Computed values

HSE06+D3(BJ) predicts that InGaTe3 in P21/m has a formation energy of -0.26 eV atom⁻¹. r²SCAN+D4 gives Al1 Sb1 in Pa-3 a formation energy of -0.12 eV atom⁻¹. When Al1 Sb1 (F-43m) is measured, the formation enthalpy is -50.4 kJ/mol. hybrid DFT (HSE06) predicts that SrAuSi in P-6m2 has a formation energy of -0.61 eV atom⁻¹. vdW-DF-C09 predicts that As3 Ga4 N1 in Cm has a formation energy of -0.26 eV atom⁻¹.